compound, symmetry, system, theory, remark, result, measured
Pb3Sb2Te2S4, R-3m, -, r2SCAN+rVV10, -, formation energy -0.45 eV per atom, -
Sr2La2O5, Cmce, -, r2SCAN+rVV10, -, calculated density 6.24 g cm⁻³; ΔE vs. competing phases 52 meV per atom; E_coh 6.33 eV per atom, -
cubic BaSnO3(211), -, -, the study of adsorption in HSE06 (starting from r2SCAN's structures), -, H adsorption energy (HSE06) -0.68 eV, -
YCrO3, Pnma, -, HSE06, -, theoretical direct gap E_g^dir 4.51 eV, -
Pt5Cu4, I4/mmm, (301) surface, r2SCAN, -, E_ads(C) from r2SCAN 1.914 eV; adsorption energy of CH3 calculated with the r²SCAN functional 0.35 eV; ΔE(C*) − ΔE(CH3*) computed with r2SCAN 1.56 eV, -
BaPd2Se4, P21/m, (011) surface, r2SCAN, may be polar, specific surface energy 0.59 J/m², -
ZrCoGa5, P4/mmm, -, PBEsol, -, bulk modulus 120 GPa, -
Bi4Te5S, Cm, -, HSE06, -, theoretical direct gap E_g^dir 0.85 eV, -
CaSiO3, P21/c, -, r2SCAN, -, bulk modulus 99 GPa, "CaSiO3 (perovskite, Pm-3m): bulk modulus 232 GPa (X-ray diffraction compression)"
VFe64Si63, Pm-3m, -, r2SCAN, -, calculated density 6.89 g cm⁻³; ΔE vs. competing phases 8 meV per atom; E_coh 4.94 eV per atom; total DOS at the Fermi energy 0.21 per eV per atom, -
SrCu2Ga, R-3m, -, PBEsol, -, average volume per atom 20.2 Å^3/atom, volume 20.96 Å³/atom (diffraction)
La2Sn2O7, P-1, -, r2SCAN, -, theoretical energy gap 2.92 eV, "La2Sn2O7 (cubic, Fd-3m): optical gap 3.93 eV (hydrothermal powder, 13 nm crystallites, from absorption edge, UV-vis diffuse reflectance)"
Hg3BeSe4, I-42m, interstitial silver, r2SCAN+rVV10, -, excess volume of the cell with one added Ag atom over the pristine cell 19.7 Å^3; net cell magnetic moment change ΔM for one added Ag atom 0.00 μB, -
HoAlO3, Pnma, -, r2SCAN, -, bulk modulus 216 GPa, -
Ta5Ga2Si, I4/mcm, -, revTPSS, -, formation energy -0.46 eV per atom, -
Sr2MnNbO6, I4/m, -, r2SCAN+U, -, highest magnetic moment on any atom 3.30 μB; magnetization 0.00 T; energy gain of the FM state over the most stable alternative spin configuration -7 meV per magnetic atom, -
YSn2, Cmcm, (130) surface, PBEsol, -, specific surface energy 1.01 J/m², -
Li2MgGeO4, Pc, -, r2SCAN, -, calculated density 3.34 g cm⁻³; ΔE vs. competing phases -9 meV per atom; E_coh 4.85 eV per atom, -
Sc5Se8, C2/m, -, PBEsol, -, theoretical energy gap 0.00 eV, -
La3Pd6Ga2, Im-3m, -, r2SCAN, another defect is cheaper, E_form of the lowest-energy stoichiometric antisite pair 0.90 eV, -
Sc5Si6, Cmmm, -, r2SCAN+rVV10, -, net magnetization 0.00 Bohr magnetons per atom, -
PdSe, P42/m, -, r2SCANh, -, theoretical direct gap E_g^dir 0.62 eV; calculated density 7.74 g cm⁻³, density 7.8 g/cm³
PbAu3O6, R-3, -, r2SCAN, -, average volume per atom 14.4 Å^3/atom, -
Ca3VN3, Cmcm, -, GW (G0W0@r2SCAN), -, theoretical energy gap 1.67 eV, -
Hf4CN3, R-3m, interstitial Cl, r2SCAN, -, net cell magnetic moment change ΔM for one added Cl atom 0.00 μB, -
TaNbSe, P4/nmm, -, r2SCAN+D4, -, formation energy -0.62 eV per atom, -
Li2Ni12P7, P-6, -, r2SCAN, -, bulk modulus 169 GPa, -
CaHgO2(01-12), R-3m, -, r2SCAN+rVV10, -, specific surface energy 0.57 J/m², -
LaO(O2), Cmcm, -, r2SCAN+rVV10, -, elastic shear modulus 44 GPa; Young's modulus 116 GPa, -
Fe5Si2B(100), I4/mcm, -, r2SCAN, -, WF 4.64 eV, -
Y2RhGa8(113), P4/mmm, -, r2SCAN, -, specific surface energy 1.08 J/m², -
Sr2MnSi2O7, P-421m, -, HSE06, -, average volume per atom 14.3 Å^3/atom, "volume 14.21 Å³/atom (293 K, diffraction)"